Computed values

1. MgIn2Se2Te2 (C2): r2SCANh computed electronic band gap 2.0 eV
2. Na4H4TeSSe2 (Cm): HSE06 computed electronic band gap 3.5 eV
3. 2H-WS2 (P63/mmc), at 4 gigapascals: r2SCAN+D3(BJ) computed electronic band gap 0.9 eV [expt.: WS2 (2H, P63/mmc) at ambient pressure: band gap = 1.35 eV (single crystal, 300 K, indirect, optical absorption)]
4. CsTlCu2Cl4 (I222): HSEsol+SOC computed electronic band gap 3.6 eV
5. Mg2NiCu3 (R-3m), lattice fixed to that of Mg2IrCu3: LAK computed electronic band gap 0.0 eV
6. Ta2Au (I4/mcm): rev-vdW-DF2 computed electronic band gap 0.0 eV
7. MgHgSn2As3P (P1): SCAN (remark: doubtful: the gap is so narrow that the bands may be crossed or inverted) computed electronic band gap 0.1 eV
8. Cd3HgS4 (Amm2): HISS computed electronic band gap 2.0 eV
9. La3Zn3Si2Ge (R32): HSEsol computed electronic band gap 0.0 eV
10. Ga2Al3N5 (Imm2): v2-sregTM computed electronic band gap 3.0 eV [expt.: Al0.6Ga0.4N (alloy, wurtzite, P63mc): band gap = 4.72 eV (film, 295 K, optical transmission)]
11. V2NbSi2 (P4/mbm), on the lattice of Ti2NbSi2: HSE12 computed electronic band gap 0.0 eV
12. Rh2CuAl3 (P3m1): LDA computed electronic band gap 0.0 eV
13. Cd2Zn2S3Te (P3m1): HSE06 computed electronic band gap 0.4 eV
14. Mg5NiO6 (C2/m): evGW0@r2SCAN computed electronic band gap 6.2 eV
15. InAlSe3 (Cc): LDA computed electronic band gap 1.0 eV
16. Ti5S2Se6Te2 (P3m1): r2SCAN+SOC computed electronic band gap 0.0 eV